Simulation summary

In3Al2P5 (C2, monoclinic), Ga(In) center (site 1 of 2), 11.1% Ga doping by DD-PBE0 => calculated largest gap near EF 2.213 eV, calculated HOMO-LUMO gap 2.213 eV; vs experiment: In3Al2P5 (alloy, P63mc): band gap 2.23 eV (nanostructure, 300 K, photoluminescence)
In2Al3As4Sb (I-4m2, tetragonal), Te(As) center (site 2 of 2), 1-in-12 replacement by hybrid DFT (HSE06) => calculated largest gap near EF 1.107 eV, calculated HOMO-LUMO gap 0.000 eV